{"compound": "Sr₂AgCd", "space_group": "P2₁/m", "method": "WC", "cell volume per atom [Å³ per atom]": 31}
{"compound": "Chevrel-phase NpMo6Se8", "space_group": "R-3", "method": "HSE", "largest atomic spin magnetic moment [μB]": 3.321}
{"compound": "W₄IrPtNi₂Al₈", "space_group": "Fmm2", "method": "MACE-MPA-0 (machine-learned potential)", "remark": "doubtful: it relaxed to a cell whose proportions differ from the given one's by over 8%", "formation energy per atom [eV atom⁻¹]": -0.4}
{"compound": "Cu₄ZnPb", "space_group": "P1̄", "method": "PET-OMat-S (machine-learned potential)", "G_VRH [GPa]": 12.25, "modulus of elasticity (Hill average) [GPa]": 34.80, "VRH Poisson's ratio": 0.421, "aggregate compressional wave velocity VP [km s⁻¹]": 3.055, "transverse elastic wave velocity in the polycrystal [km s⁻¹]": 1.128, "Debye temperature (elastic) [K]": 154.1}
{"compound": "6R-TaSe₂", "system": "uniaxial strain ∥ [112̄0]: -1%", "method": "r²SCAN+D3(BJ)", "cell volume per atom [Å³ per atom]": 22, "measured": "unstrained TaSe2 (P63/mmc): volume 21.75 Å³/atom (diffraction)"}
{"compound": "BiSbTe₃", "space_group": "C2/m", "method": "GGA-PBEsol", "computed band gap [eV]": 0.0}
{"compound": "Y₃Sc₃C₂", "space_group": "C2/m", "system": "ordering with C2/m symmetry, 61% of pairs unlike", "method": "SevenNet-l3i5 (machine-learned potential)", "cell volume per atom [Å³ per atom]": 22}
{"compound": "HfSn2", "space_group": "Cmcm", "system": "+3% shear strain between [001] and [010]", "method": "GGA-PBEsol", "computed band gap [eV]": 0.0}